First-principles data

Pd-Cu compound PdCu5 (Cmmm, No. 65) by AM05 (remark: doubtful: it includes the strain energy of another functional's geometry) → energy of formation -0.06 eV per atom
Mo-Ni compound MoNi (P2_1/m, No. 11) by GGA-PBEsol (remark: doubtful) → mean Fermi velocity 3.235 10⁵ m/s
Cu2 S2 Te2 Zn1 Zr1 (Fmm2, No. 42), under 4 GPa by r²SCAN (remark: without LO-TO splitting) → top optical phonon 417 cm⁻¹
Au-Zn-Al compound Au4Zn2Al (I4/mmm, No. 139) by mBEEF (remark: doubtful: it includes the strain energy of another functional's geometry) → energy of formation -0.33 eV per atom
magnesium zinc selenide (Mg3ZnSe4) (Amm2, No. 38) by r²SCAN → volume 25.4 Å³ per atom
SrMg2AsP (P3m1), 3 + 3 superlattice by r²SCAN → energy of formation -1.15 eV per atom
ZnCd4SSeTe3 (Cm) by GGA-PBEsol → lowest optical phonon at the zone centre (negative if imaginary) 32.24 cm⁻¹
cubic SnO2 (Pa-3, No. 205), applied [110]–[001] shear of +1.5% by GGA-PBEsol → lowest optical phonon at the zone centre (negative if imaginary) 91.36 cm⁻¹
silver scandium fluoride (Ag2ScF5) (Immm, No. 71) by LDA (remark: doubtful: it includes the strain energy of another functional's geometry) → energy of formation -2.55 eV per atom
Al5 Ga2 P4 Sb3 (R3m, No. 160), +1.5% equibiaxial strain in (11-20) by SevenNet-l3i5 (machine-learned potential) → lowest optical phonon at the zone centre (negative if imaginary) 34.18 cm⁻¹
orthorhombic LaTaO4 by r²SCAN → lattice constant a 3.952 Å, lattice constant b 14.71 Å, lattice constant c 5.648 Å, density 7.763 g/cm³, mean distance to the nearest neighbour 2.021 Å, mean distance from Ta to its 6 nearest neighbours 1.987 Å [lab value: a = 3.948, b = 14.688, c = 5.679 Å (diffraction, on the paper's own axes)]
strontium calcium gold antimonide (SrCaAuSb) (F-43m, No. 216), -0.75% [100] uniaxial strain by HSE → computed smallest direct gap 0.676 eV, energy relative to the unstrained cell 0.273 meV/atom, uniaxial stress, positive in tension -0.408 GPa
InGaAl3Sb5 (R3m) by AK13 → mean electron mass 0.10 electron masses
V-Pt compound VPt5 (Cmmm, No. 65) by LDA → density of states within about 0.2 eV of the Fermi level 1.202 states/eV per atom, spin polarisation near the Fermi level 14.45 %, largest spin moment on one atom 0.432 μB
Bi3 Ga4 In1 P2 (I-4m2, No. 119) by r²SCAN → density of states within about 0.2 eV of the Fermi level 0.048 states/eV per atom
Zr-Zn-Sn compound Zr6ZnSn (Pm-3, No. 200) by GGA-PBEsol → lowest optical phonon at the zone centre (negative if imaginary) 106.5 cm⁻¹, electron-phonon coupling constant λ 0.666, electrons' mean free path at 300 K 2.477 nm
WNb3Se4Te4 (P3m1) by rVV10 → bulk modulus 41 GPa
Al1 C1 N1 Si1 (P3m1, No. 156) by r²SCAN → lowest optical phonon at the zone centre (negative if imaginary) 258.3 cm⁻¹, mean lattice thermal conductivity at 300 K 303.8 W/(m K), lattice thermal conductivity across the c axis at 300 K 336.9 W/(m K), lattice thermal conductivity along the c axis at 300 K 237.5 W/(m K), mean lattice thermal conductivity at 300 K with a single isotope of each element 313.5 W/(m K)
hafnium titanium oxide (Hf2Ti2O) (P4/mmm, No. 123), -1% [110] uniaxial strain by GGA-PBEsol (remark: without LO-TO splitting) → top optical phonon 509 cm⁻¹
VTa4HfC6 (P-3m1) by HSE → computed band gap 0.00 eV
Br1 I5 Li1 Na2 Y1 (P1, No. 1) by GGA-PBEsol (remark: without LO-TO splitting) → top optical phonon 228 cm⁻¹
zirconium sulfide (ZrS2) (R-3m, No. 166), +0.5% equibiaxial strain in (0001) by LDA (VWN) → computed smallest direct gap 1.341 eV
Sc-Zr-Zn compound Sc2ZrZn (P4mm, No. 99) by GGA-PBEsol → resistivity times mean free path, ρλ (mean over directions) 14.27 10⁻¹⁶ Ω m², resistivity times mean free path, ρλ (in the basal plane) 13.13 10⁻¹⁶ Ω m², resistivity times mean free path, ρλ (along c) 17.27 10⁻¹⁶ Ω m², Poisson's ratio (Hill average) 0.311, longitudinal speed of sound in a polycrystal 4.832 km/s, transverse speed of sound in a polycrystal 2.532 km/s
AuNiIn (F-43m), on the lattice of AuAgIn by PET-OMat-S (machine-learned potential) → lowest optical phonon at the zone centre (negative if imaginary) 40.98 cm⁻¹
Cd2 Mg2 S3 Se1 (Pmm2, No. 25) by HSE → lattice constant a 4.137 Å, lattice constant b 4.145 Å, lattice constant c 11.61 Å, density 3.741 g/cm³, mean distance to the nearest neighbour 2.497 Å
Cd2 Se2 Sn1 Te1 (C2/m, No. 12) by HSE12s → volume 26.1 Å³ per atom
Cs2 I2 K2 O1 (I4/mmm, No. 139) by HLE16 (remark: doubtful) → hole mass (harmonic mean over directions) 3.112 m_e
Sc2In2AlN5 (R3m) by PET-OMAD-S (machine-learned potential) → volume 11.1 Å³ per atom
Mn-Fe-Ni-Ga compound MnFeNiGa (F-43m, No. 216) by PBEsol+SOC → density of states within about 0.2 eV of the Fermi level 0.634 states/eV per atom, largest spin moment on one atom 2.786 μB, largest orbital moment on one atom, in size 0.021 μB
K-Mg-Cd-Bi compound KMg2Cd2Bi3 (R-3m, No. 166) by PET-OMat-S (machine-learned potential) → elastic constant C44 8.81 GPa, Poisson's ratio (Hill average) 0.304, longitudinal speed of sound in a polycrystal 2.515 km/s, transverse speed of sound in a polycrystal 1.335 km/s, elastic Debye temperature 137.6 K
rubidium chromium telluride (RbCrTe2) (R3m, No. 160) by SCAN → largest spin moment on one atom 3.361 μB
cesium potassium sulfide (CsKS) (P4_2/mmc, No. 131) by SG4 → lowest optical phonon at the zone centre (negative if imaginary) 44.73 cm⁻¹, mean electronic relative permittivity 3.395, long-wavelength refractive index (mean over directions) 1.843